crystal, symmetry, functional, remark, result, experimental value
tetragonal thorium gold germanide (ThAu₂Ge₂), I4/mmm, DFT (PBE), -, volume 20.8 Å^3/atom, -
orthorhombic lead lutetium indium sulfide (PbLuInS₄), Pnma, r2SCAN meta-GGA, -, magnetic moment per atom 0.00 μB per atom, -
MgInPO4, R-3, r2SCAN+rVV10, -, volume 14.5 Å^3/atom, -
trigonal lithium copper iodide (Li₅CuI₆), P31m, r2SCAN+D4, -, magnetic moment per atom 0.00 μB per atom, -
Rb3NbTe4, P-421c, r2SCAN+rVV10, -, frequency of the softest optical mode at the Brillouin-zone center 8 cm^-1; max. Gamma-point phonon frequency (incl. LO/TO splitting) 264 cm^-1, -
monoclinic Li1 P1 Rb2 S4, C2/c, r2SCAN meta-GGA, -, ε_elec from r2SCAN 3.19, -
orthorhombic barium samarium oxide (BaSm₂O₄), Pnma, r2SCAN meta-GGA, 4f moments left out, magnetic moment per atom 0.00 μB per atom, -
trigonal protactinium iridium phosphide (PaIr₂P₂), P3̄m1, "PBEsol, Reuss's bound at 300 K", -, PBEsol Reuss bulk modulus KR at 300 K 199 GPa, -
GeF2·H2O, P21, r2SCAN+D4, -, E_form -1.65 eV per atom, -
monoclinic tin tungsten oxide (SnWO₄), Cc, DD-r2SCANH with spin-orbit coupling, -, difference between the lowest direct and fundamental band gaps (E_dir − Eg) in DD-r2SCANH 0.09 eV, -
triclinic Ga2 S6 Si1 Sn1, P1, DFT (PBEsol), -, E_form -0.63 eV per atom, -
hexagonal titanium niobium gallium carbide (TiNbGaC), P6₃mc, r2SCAN meta-GGA, -, crystallographic density Dx 6.62 g/cm^3; ΔE vs. competing phases -24 meV per atom; cohesive energy Ec 6.15 eV per atom; DOS at EF 0.28 per eV per atom, -
monoclinic Mg1 Rb2 Se4 Si1, C2, G0W0@r2SCAN (with r2SCAN's spin-orbit coupling added), -, "calculated direct bandgap Eg,dir (G0W0 with SOC) 4.46 eV; calculated energy difference between the lowest direct and fundamental quasiparticle gaps (G₀W₀ including spin–orbit coupling) 0.04 eV", -
hexagonal cesium neodymium oxide (CsNdO₂), P6₃/mmc, r2SCAN meta-GGA, -, volume 20.2 Å^3/atom, volume 20.03 Å³/atom (diffraction)
NaLiHg2Bi2, P-4m2, "PET-OMAD, quasi-harmonic to first order, on a structure that the potential relaxed and DFT didn't", -, direction-averaged linear CTE at 300 K (MLIP) 23.8 ppm/K; MLIP-predicted mode-averaged Gruneisen parameter at T = 300 K 1.86; constant-volume temperature derivative of pressure at 300 K from a machine-learned force field 2.77 MPa/K; a-axis CTE at 300 K (MLIP) 24.4 ppm/K; b-axis CTE at 300 K (ML potential) 24.4 ppm/K; linear thermal expansion coefficient αc at 300 K calculated with a machine learning interatomic potential 22.6 ppm/K, -
orthorhombic niobium chromium phosphide (NbCrP), Pnma, DFT (PBE), -, magnetic moment per atom 0.47 μB per atom, -
orthorhombic barium bismuth gold oxide (BaBiAuO₂), Cmcm, r2SCAN meta-GGA, -, ε∞ 6.14; frequency of the softest optical mode at the Brillouin-zone center 30 cm^-1; max. Gamma-point phonon frequency (incl. LO/TO splitting) 558 cm^-1, -
Zr6OsPb2, Cmcm, r2SCAN meta-GGA, -, E_form -0.24 eV per atom, -
triclinic cadmium aluminum chloride (CdAlCl₄), P1̄, r2SCAN+rVV10, -, E_form -1.58 eV per atom, -
FeIn3O6, Ia-3, r2SCAN+U, -, volume 12.4 Å^3/atom, -
half-Heusler ZrIrAs, -, r2SCAN+rVV10, -, electron DOS mass 0.13 m_0; smallest principal value of the conduction-band effective mass tensor 0.15 m_0; m*e along the heaviest axis 0.15 m_0; CB to CB+1 separation ΔE at the CBM k-point 2.14 eV; hole density-of-states effective mass 1.89 m_0; hole effective mass in the lightest direction 0.50 m_0, -
tetragonal Zr₂Sn intermetallic, P4/nmm, DFT (PBE), -, calculated band gap Eg 0.00 eV, -
orthorhombic potassium phosphide (K₂P₃), Fmmm, "a learned potential, at 300 K with vibrations, on a structure that the potential relaxed and DFT didn't", -, V(300 K) from an ML potential including phonons 28.48 Å^3/atom, -
orthorhombic Ge1 Se1, Cmc2₁, HSE06 hybrid DFT, -, calculated Eg^dir 1.35 eV, "Ge1 Se1 (Pnma): smallest direct gap 1.15 eV (single crystal, room-temperature absorption)"